First-principles data

formula  symmetry  system  experiment  functional  remark  result
palladium phosphide sulfide  #198  neutral vacancy on the S sublattice, calculated in a cell of 24 atoms  -  DFT-HSE06  -  near-Fermi-level density of states (DOS, window half-width ≈ 0.4 eV) 0.358 states/eV per atom
AlCu2Pt  #119  neutral Cu antisite on the Pt site, pure-element reservoirs, 32-atom supercell  -  DFT-PBEsol  -  E_f 1.26 eV
MgSnPb2TeS3  #2  -  -  DFT-r2SCAN  doubtful: the cell and its end members may not have kept one structure  Pb2SnMgTe4–Pb2SnMgS4 mixing energy (C2/m endmembers as reference) 46.45 meV per atom
ordered Rb0.5Na0.5HgBr3(11-20) surface  #148  slab thickness = 3.6 Å  -  PBEsol+D3  doubtful: the cells may differ in a second way, such as a distortion that only some of them made, so their differences needn't come from the stated change  ionization energy 6.28 eV
CuNa2CsS2(100) surface  #139  slab thickness = 7.4 Å  -  SevenNet-0 (machine-learned potential)  doubtful: the cells may differ in a second way, such as a distortion that only some of them made, so their differences needn't come from the stated change  surface energy σ 0.27 J/m2
Al5Mo  #182  Ru incorporated on the Al sublattice (site 2 of 3), 1 of 40 replaced  -  DFT-PBEsol  -  near-Fermi-level density of states (DOS, window half-width ≈ 0.4 eV) 0.276 states/eV per atom
MnFe3Ni2  P4mm  -  -  DFT-HSE06  -  near-Fermi-level density of states (DOS, window half-width ≈ 0.2 eV) 0.351 states/eV per atom; DOS spin polarization near E_F -34.98 %; highest spin moment of any atom 3.736 Bohr magnetons
WMnCa2N4  #31  neutral vacancy on the N sublattice (site 2 of 3), calculated in a cell of 32 atoms  -  DFT-HSE06  -  theoretical largest gap near E_F 1.308 eV; theoretical E_gap (HOMO-LUMO) 0.675 eV; total spin magnetic moment of the cell 1 Bohr magnetons; highest spin moment of any atom 4.179 Bohr magnetons
CsCaSbBr6  P312  -  -  DFT-r2SCAN  -  theoretical E_gap 3.42 eV
Heusler AlPd2Ti(110) surface  -  slab thickness = 19.7 Å  -  DFT-HSE06  doubtful: it includes the strain energy of another functional's geometry  surface energy σ 1.54 J/m2
Al4GaAu3La2  #21  Y incorporated on the La sublattice, 1 of 6 replaced  -  SevenNet-l3i5 (machine-learned potential)  -  energy of substitution 0.36 eV
Sn3GaCuO8  #8  neutral vacancy on the Sn sublattice (site 1 of 2), pure-element reservoirs, 26-atom supercell  -  rev-vdW-DF2  doubtful: it includes the strain energy of another functional's geometry  E_f 5.36 eV
rhombohedral Cr2Se3  R-3  -  ordered moment = 2.6 μB (for Cr, 6.5 K, quoted from the magnetic structure study of Adachi et al.)  HSEsol  -  highest spin moment of any atom 3.287 Bohr magnetons
Zn6SSe2Te3  #8  Sb incorporated on the Se sublattice (site 2 of 2), 1 of 4 replaced  -  r2SCAN+D3(BJ)-ATM  doubtful  total spin magnetic moment of the cell 0.333 Bohr magnetons; highest spin moment of any atom 0.086 Bohr magnetons
ordered Rb0.5Na0.5TaO3  #123  neutral vacancy on the O sublattice (2-fold site), calculated in a cell of 30 atoms  -  Hartree-Fock  doubtful: a hybrid seldom loses a moment, so this one has probably kept a false state from its start  total spin magnetic moment of the cell 0.000 Bohr magnetons; highest spin moment of any atom 0.000 Bohr magnetons
RuCr3  #123  Cu incorporated on the Cr sublattice (13-fold site), 1 of 24 replaced  -  DFT-PBEsol  -  a 2.840 Å; c 5.847 Å; average bond length at the dopant site (13 nearest neighbors) 2.622 Å; atomic volume change ΔΩ/Ω_0 -0.198 %
AlAgY(11-20) surface  #187  slab thickness = 6.9 Å  -  HSE12s  -  theoretical E_gap 0.00 eV
Cu7Ge  #225  Sn incorporated on the Ge sublattice, 1 of 4 replaced  -  r2SCAN+SOC  -  energy of substitution 0.33 eV
Al8La3Sr  #8  -  -  DFT-HSE06  -  near-Fermi-level density of states (DOS, window half-width ≈ 0.4 eV) 0.469 states/eV per atom
W3MoS7Se  Pm  neutral W interstitial, 24-atom cell, from the pure elements  -  DFT-PBEsol  doubtful: it includes the strain energy of another functional's geometry  E_f 3.71 eV
Ni3Mn  #139  -  -  DFT-PBEsol  not the ground state; doubtful: two programs disagree under PBEsol  DOS spin polarization near E_F 20.27 %
Pb5S2I6  C2/m  sheet, 1 layer  bulk Pb5S2I6 (C2/m): optical gap = 2.0 eV (single crystal, 298 K, approximate value, reflectance)  rVV10  -  theoretical smallest valence-to-conduction band gap at the same k-point 2.285 eV
Cd2MgO3(010) surface  #9  slab thickness = 10.4 Å  -  DFT (LDA)  doubtful: it includes the strain energy of another functional's geometry  surface energy σ 1.18 J/m2
Mo6W3Nb2(100) surface  #12  slab thickness = 14.2 Å  -  DFT-PBEsol  -  surface energy σ 3.34 J/m2